DFT results

optB88-vdW predicts that Li2AlH5 (space group P4/mmm) (remark: doubtful: it includes the strain energy of another functional's geometry) has a formation energy of -0.20 eV/atom.
HISS gives K5AgO2Se (space group P4/mmm) (+2% strain along [001], no Poisson relaxation) a computed smallest direct gap of 3.318 eV and a hole mass (harmonic mean over directions) of 1.615 m_e.
rMGGAC gives MoPd2 (space group Fmmm) (keeping the CrPd2 lattice) a density of states within about 0.4 eV of the Fermi level of 0.673 states/eV per atom.
hybrid DFT (HSE06) gives Rh (uniaxial strain ε = +1% along [110]) a computed band gap of 0.00 eV. Experimentally, unstrained Rh (Fm-3m) has a band gap of 0 eV (a metal, no gap).
DFT-PBEsol gives CaZn2O3 (space group P3m1) a volume of 13.5 Å³/atom.
hybrid DFT (HSE06) predicts that BaCoSe2O8 (space group R-3) (spins up-up-down) has a net magnetic moment of 0.08 μB/atom.
DFT (r2SCAN) gives Ta3Mo5 (space group Imm2) (at 4 gigapascals) a longest distance from Ta to its first shell of neighbours of 3.219 Å and a change in volume of -1.548 %.
SG4 gives AgSbSe (space group Pnma) (uniaxial strain ε = +1.6% along [001]) an energy relative to the unstrained cell of 0.520 meV/atom and a uniaxial stress, positive in tension of 0.377 GPa.
DFT (r2SCAN) predicts that Al5As4P (space group I-4) has a hole mass (harmonic mean over directions) of 0.288 m_e, a shear modulus (Hill average) of 46.53 GPa, a Young's modulus (Hill average) of 116.8 GPa, an elastic constant C11 of 131.8 GPa and an elastic constant C12 of 47.91 GPa.
PET-OMat-S+D3(BJ) (machine-learned potential) predicts that Cd5BeSe4Te2 (space group P3m1) has a bulk modulus of 47 GPa.
r²SCAN+SOC predicts that ScPt2Hg (space group P4/mmm) has a density of states within about 0.2 eV of the Fermi level of 0.470 states/eV per atom and a mean Fermi velocity of 5.073 10⁵ m/s.
DFT-PBEsol gives CeNiAlGa3 (space group Cmcm) (keeping the CeNiAlSi3 lattice) a mean distance to the nearest neighbour of 2.497 Å and a mean distance from the Ga site to its first shell of neighbours of 2.731 Å.
DFT (r2SCAN) predicts that In5As2Sb3 (space group R-3m) has a formation energy of -0.08 eV/atom.
hybrid DFT (HSE06) predicts that scheelite-type CaMoO4 (at 4 gigapascals) has a lattice constant a of 5.177 Å, a lattice constant c of 11.25 Å, a density of 4.407 g/cm³, a mean distance to the nearest neighbour of 1.871 Å, a shortest distance from O to its first shell of neighbours of 1.762 Å and a longest distance from O to its first shell of neighbours of 1.762 Å. In the lab, CaMoO4 (I41/a) at ambient pressure shows a density of 4.255 g/cm³ (single crystal, 298 K). In the lab, CaMoO4 (scheelite, I41/a) at ambient pressure shows a = 5.226, c = 11.43 Å (298 K, X-ray diffraction).
DFT-PBEsol predicts that MgHg3S2Se2 (space group R3m) has a density of 6.649 g/cm³, a mean distance to the nearest neighbour of 2.565 Å, a lattice constant a of 4.219 Å and a mean distance from the Hg site to its 4 nearest neighbours of 2.603 Å.
DFT (LDA) predicts that HfAgCuAl (space group F-43m) has a formation energy of -0.23 eV/atom.
DFT (r2SCAN) gives Ga7NP6 (space group R3m) a lattice constant a of 3.774 Å, a lattice constant c of 64.55 Å, a density of 4.303 g/cm³ and a mean distance to the nearest neighbour of 2.270 Å.
r²SCAN+rVV10 gives SnGe3Se2Te2 (space group R3m) (uniaxial strain ε = -2.25% along [1-100]) a lattice constant a of 4.059 Å, a lattice constant c of 43.16 Å, a density of 5.979 g/cm³, a mean distance to the nearest neighbour of 2.743 Å, a shortest distance from Ge to its first shell of neighbours of 2.641 Å and a longest distance from Ge to its first shell of neighbours of 3.209 Å.
DFT-PBEsol predicts that Ba2SrCaS4 (space group P2/m) has a hole mass (harmonic mean over directions) of 0.548 m_e, a shear modulus (Hill average) of 30.07 GPa, a Young's modulus (Hill average) of 75.37 GPa, a Poisson's ratio (Hill average) of 0.253 and a longitudinal speed of sound in a polycrystal of 4.812 km/s.
DFT (r2SCAN) gives NiWSe4 (space group P2/c) a mean distance from the Se site to its 3 nearest neighbours of 2.467 Å.
v2-sregTM predicts that MnPt3 (space group P4/mmm) (under biaxial strain of +1.6% in the (001) plane) has a density of states within about 0.4 eV of the Fermi level of 0.868 states/eV per atom and a largest spin moment on one atom of 3.474 μB. Experimentally, unstrained MnPt3 (phase not stated) has an ordered moment of 3.6 μB (for Mn, 77 K, atomically ordered).
OFR2 gives PbVS3 (space group Cmc21) (remark: doubtful: the gap is so narrow that the bands may be inverted) a hole mass (harmonic mean over directions) of 2.795 m_e.
HSE06+D3(BJ) gives YInI (space group P-3m1) (remark: doubtful: it includes the strain energy of another functional's geometry) a formation energy of -1.17 eV/atom.
hybrid DFT (HSE06) gives SbNO (space group Cc) a computed smallest direct gap of 3.095 eV, a shear modulus (Hill average) of 13.04 GPa, a Young's modulus (Hill average) of 32.21 GPa, a Poisson's ratio (Hill average) of 0.235, a longitudinal speed of sound in a polycrystal of 3.054 km/s and a transverse speed of sound in a polycrystal of 1.798 km/s.
r²SCAN+rVV10 predicts that HgPbF6 (space group R-3) has a volume of 15.3 Å³/atom.
rVV10 predicts that C4Br4S3 (space group P-1) (remark: doubtful) has a mean electron effective mass of 1.45 m_e.
BEEF-vdW gives Au7Si2 (space group P-3m1) a density of states within about 0.2 eV of the Fermi level of 0.338 states/eV per atom.
evGW0@r²SCAN predicts that Ga4AlInN6 (space group Cmmm) (uniaxial strain ε = -1.6% along [001]) has a computed band gap of 1.31 eV.
DFT (r2SCAN) predicts that Al4B2N2As3P (space group P1) (at 5 gigapascals) has an onset of strong absorption (10 per μm) of 2.826 eV, a reflectance at 589 nm of 28.44 %, a refractive index at 589 nm of 3.282, an extinction coefficient at 589 nm of 0.093, a refractive index at 193 nm of 2.377 and an extinction coefficient at 193 nm of 2.623.
TM predicts that CdHgSe2 (space group P-4m2) has a computed band gap of 0.00 eV.
PET-OMat-S (machine-learned potential) predicts that Co3AgCu4 (space group Cm) (+1.12% [100]/[010] shear strain) has an energy relative to the unstrained cell of 0.196 meV/atom and a shear stress of 0.437 GPa.
SOGGA predicts that LaCoO3 (space group Imma) (at 6 gigapascals) has a volume of 10.5 Å³/atom. Experimentally, LaCoO3 (Pm-3m) at ambient pressure has a volume of 11.15 Å³/atom (diffraction).